Simulation summary

1. tetragonal CeOSe (space group P4/nmm): the Hubbard-I limit (on PBEsol, with multiplets scaled to measurement) f-ion oxidation state (Hubbard-I) 3, energy to transfer an electron from the valence band to the f shell (Hubbard-I) 6.3 eV
2. tetragonal NpCu₄Al₈ (space group I4/mmm): the Hubbard-I limit (on PBEsol, with multiplets scaled as the lanthanides' are) f-ion oxidation state (Hubbard-I) 3, energy to transfer an electron from the valence band to the f shell (Hubbard-I) 3.1 eV